Lattice constant a: calculated and measured

Cr (Fm-3m): measured: 3.68 Å (diffraction) | calculated: DFT-PBE 3.621 Å; DFT-r2SCAN 3.586 Å; DFT-PBEsol 3.58 Å
Ag2Ta4O11 (R-3c): measured: 6.21 Å | calculated: DFT-r2SCAN 6.223 Å
CuAu-type NbIr: measured: 2.848 Å (diffraction) | calculated: DFT (LDA) 2.824 Å; DFT-PBEsol 2.84 Å; DFT-r2SCAN 2.861 Å
Cr2GeC MAX phase (P63/mmc): measured: 2.961 Å (Cr2AlC type); 2.954 Å (295 K, powder XRD); 2.95 Å (MAX phase) | calculated: DFT-HSE06 3.025 Å; PBE0 3.022 Å; DFT-PBEsol 2.9 Å
LiYGa4 (P-6m2): measured: 4.317 Å (diffraction) | calculated: DFT-PBE 4.365 Å; DFT-r2SCAN 4.292 Å
PrCuSb2 (P4/nmm): measured: 4.306 Å (diffraction) | calculated: DFT-PBEsol 4.316 Å
NiAs2O4 (P42/mbc): measured: 8.24 Å (PbPb2O4 type); 8.22 Å (Pb3O4 type) | calculated: PBE+U 8.352 Å; DFT-PBEsol 8.156 Å
CdAs2O6 (P-31m): measured: 4.83 Å (PbSb2O6 type) | calculated: DFT-PBEsol 4.88 Å; DFT-r2SCAN 4.853 Å; DFT-PBE 4.928 Å
CuAl2-type FeGe2: measured: 5.89 Å (4.2 K, neutron powder diffraction); 5.906 Å (CuAl2 type); 5.9 Å (tetragonal) | calculated: PBE0 5.982 Å; DFT-PBE 5.915 Å; DFT-r2SCAN 5.925 Å
perovskite-type GdRh3B: measured: 4.183 Å (diffraction) | calculated: DFT-PBEsol 4.163 Å
Ba2CaMoO6 (Fm-3m): measured: 8.38 Å (diffraction); 8.38 Å | calculated: DFT-r2SCAN 8.403 Å; DFT-PBE 8.456 Å; DFT-PBEsol 8.352 Å
ilmenite LiNbO3: measured: 5.212 Å (powder, Powder X-ray Rietveld refinement) | calculated: DFT (LDA) 5.148 Å; DFT-r2SCAN 5.209 Å; DFT-PBE 5.242 Å
Sr2N (R-3m): measured: 3.85 Å; 3.857 Å (anti-CdCl2 type, neutron powder diffraction) | calculated: DFT-PBEsol 3.798 Å; DFT-r2SCAN 3.841 Å; DFT-PBE 3.85 Å
Ba3Ga3Si2NbO14 (P321): measured: 8.511 Å (single crystal, 296 K, single-crystal X-ray diffraction) | calculated: DFT-r2SCAN 8.537 Å; DFT-PBEsol 8.506 Å
YbCd (Pm-3m): measured: 3.809 Å (CsCl type, 298 K) | calculated: DFT-r2SCAN 3.743 Å
CS14 (R-3m): measured: 10.668 Å (diffraction) | calculated: HSE06+D3 11.05 Å; r²SCAN+D3(BJ) 10.73 Å